When WSnO4 (space group P4/mmm) is calculated with GGA-PBE, the unit-cell edge length a is 3.561 angstrom, the lattice constant c is 5.124 angstrom, the ρ is 9.370 g/cm3, the mean distance to the closest neighbouring atom is 2.158 angstrom, the distance from oxygen to the closest atom in its first coordination shell is 2.140 angstrom and the d_max from O to its first coordination shell is 2.749 angstrom.
When ordered Ta0.5Nb0.5N (space group Imm2) (uniaxial ε_[001] = +3%, ε⊥ = 0) is calculated with AM05, the strain energy per atom is 17.80 meV/atom and the longitudinal stress in uniaxial tension (+) or compression (−) is 17.69 GPa.
When a freestanding sheet of Sc2Se2Te is calculated with HSEsol, the EA is 4.38 eV.
We ran r²SCAN on GdY (space group R-3m) (remark: not the ground state; doubtful: it includes the strain energy of another functional's geometry) and found that its E_f is 0.06 eV per atom.
When Ag5CdPb2 (space group Pmm2) is calculated with PET-OMAD-S (machine-learned potential), the Hill shear modulus is 17.79 GPa and the VRH-averaged elastic modulus E is 48.98 GPa.
When lutetium hafnate pyrochlore is calculated with PBE0, the calculated smallest direct gap is 4.905 eV.
When ScIn3O6 (space group R3) (biaxially strained by +3% in the (0001) plane) is calculated with PBE0, the calculated smallest direct gap is 4.192 eV.
We ran GGA-PBEsol on Ti3Ta2Ru4Cu (space group P4mm) (+0.8% biaxial strain in the (001) plane) and found that its electronic density of states near the Fermi level (within about 0.2 eV) is 0.472 states/eV per atom, its strain energy per atom is 2.097 meV/atom and its half-trace of the in-plane stress tensor (compression negative) is 2.985 GPa.
Measurements on unstrained GaP (zincblende, F-43m) find a smallest direct gap of 2.78 eV (300 K). When zincblende gallium phosphide (space group F-43m) (+2% uniaxial strain parallel to [110]) is calculated with r²SCAN, the calculated smallest direct gap is 2.169 eV.
When TiGeO4 (space group P-421m) is calculated with MACE-MPA-0 (machine-learned potential), the V/N is 10.2 Å³/atom.
Experimentally, unstrained CdS (P63mc) has a volume of 25.12 Å³/atom (diffraction). When wurtzite cadmium sulfide (biaxially strained by +1% in the (10-10) plane) is calculated with Stillinger-Weber (force field), the V/N is 25.2 Å³/atom.
When TiSi5N8 (space group I-4) is calculated with GGA-PBEsol (remark: doubtful), the conduction-band effective mass is 3.39 m_e.